When a (101) slab of tetrataenite (NiFe) (slab thickness = 12.3 Å) is calculated with DFT-PBE, the net magnetization is 1.7 Bohr magnetons per atom.

We ran DFT-PBEsol on the (100) surface of MgZn5O6 in C2 (4.8 Å film) and found that its electron affinity (EA) is 4.2 eV.

When TaP (tantalum phosphide) in I4_1md is calculated with r²SCAN+D3(BJ), the single-crystal elastic constant C44 is 125.7 GPa, the Poisson's ratio (Hill) is 0.244, the polycrystalline longitudinal sound velocity is 5.971 km s⁻¹, the transverse acoustic velocity vT in polycrystalline form is 3.477 km s⁻¹ and the ΘD (elastic) is 460.4 K.

When a (0001) slab of hexagonal sodium bismuthide in P6_3/mmc (slab thickness = 19.2 Å) is calculated with DFT (LDA) (remark: doubtful: the gap is so narrow that the bands may be crossed or inverted), the computed band-gap energy is 0.1 eV. When Na3Bi (P63/mmc) is measured, the band gap is 0.3 eV (film, 2 layers, 5 K, scanning tunnelling spectroscopy).

When the (110) surface of FeCo2Pd in P4mm (3.7 Å film) is calculated with EAM (force field), the specific surface energy is 1.9 J/m^2.

When the (010) surface of LiGaS2 in Pna21 (3.9 Å film) is calculated with optB88-vdW, the VBM depth below vacuum is 6.8 eV.

We ran DFT-PBEsol on the Ti_Sc defect in half-Heusler ScPdSb in F-43m (1 of 8 replaced) (remark: doubtful) and found that its cell spin magnetic moment is 0.315 μB and its maximum spin magnetic moment on a single atom is 0.134 μB.

We ran DFT-PBE on a (10-11) slab of hcp metallic rhodium (slab thickness = 8.3 Å) and found that its specific surface energy is 2.1 J/m^2.

We ran HSE06@PBE on a (10-10) slab of Ge3Si in P6_3mc (H-terminated 10.3 Å slab) and found that its electron affinity (EA) is 3.3 eV.

When TaMo3S8 in P-6m2 is calculated with rev-vdW-DF2, the formation energy per atom is -1.1 eV/atom.

When Sb substituting for Ge in LiGe2N3 in Cmc21 (1 in 12) is calculated with DFT-r2SCAN, the a is 9.614 angstrom, the lattice parameter b is 5.549 angstrom, the c is 5.113 angstrom, the mean distance between the dopant and its 4 nearest neighbours is 2.077 angstrom and the ΔV/V (per-atom volumes) is 2.731 %.

We ran DFT (LDA) on a two-dimensional crystal of SnTaVS6 in P312 (1L nanosheet) and found that its electronic DOS in a window of about ±0.2 eV centered on the Fermi energy is 0.566 states/eV per atom, its spin polarization near the Fermi level is 64.92 % and its maximum spin magnetic moment on a single atom is 0.983 μB.

We ran DFT-PBE on the V_Si⁰ defect (next to 2 Si, 3 Ti and 4 Zr) in ZrTiSi2 in Pmn2_1 (32-atom simulation cell) and found that its average outward breathing displacement of the defect's nearest neighbours is -0.018 angstrom and its displacement d_max of the most displaced host atom is 0.103 angstrom.

We ran HSE06@PBE on a (100) slab of KAlF4 (potassium aluminum tetrafluoride) in I-4m2 (slab thickness = 14.6 Å) and found that its computed direct gap Eg,dir is 8.378 eV.

When Ge substituting for P (next to 1 B) in AlBP2 in C2/m (25% Ge) is calculated with DFT-r2SCAN (remark: doubtful), the electronic DOS in a window of about ±0.4 eV centered on the Fermi energy is 0.107 states/eV per atom.

We ran vdW-DF-cx on the (10-10) surface of hcp Ni in P63/mmc (10.6 Å film) and found that its net magnetization is 0.7 Bohr magnetons per atom.

We ran PET-MAD-S 1.6 (machine-learned potential) on a (001) slab of body-centered cubic tantalum metal (slab thickness = 6.6 Å) and found that its specific surface energy is 3.0 J/m^2. Experiment gives Ta (Im-3m) a mean surface energy of 2.5 J/m² (solid at melting point).

When a (010) slab of HfTiSi2 in P2_1/m (slab thickness = 7.4 Å) is calculated with DFT-PBE, the average nearest-neighbor distance is 2.506 angstrom, the film thickness measured between the outermost atomic centers is 5.780 angstrom and the smallest interatomic separation is 2.384 angstrom.

We ran r²SCAN+D3(BJ) on NbMoWReS8 in Pmm2 and found that its formation energy per atom is -0.9 eV/atom.

When a (010) slab of SnSiO4 in Cmmm (slab thickness = 16.3 Å) is calculated with DFT-r2SCAN, the specific surface energy is 1.5 J/m^2.

We ran DFT-PBEsol on a (110) slab of Fe4Ni in I4/m (slab thickness = 8.9 Å) and found that its specific surface energy is 3.0 J/m^2.

We ran DFT (LDA) on a (110) slab of CsTlClI in P4mm (slab thickness = 10.2 Å) and found that its VBM depth below vacuum is 5.1 eV.

When the Te_As defect (site 2 of 3) in Ga4As3Sb in R3m (1 of 12 replaced) is calculated with DFT-r2SCAN (remark: doubtful), the ΔE_sub is 0.8 eV.

We ran MACE-MPA-0 (machine-learned potential) on the Ge_Si⁰ defect (site 2 of 4) in HfGeSi2O8 in Pmm2 (24-atom host supercell, chemical potentials taken from the elemental phases) and found that its defect formation enthalpy ΔHf is 3.1 eV.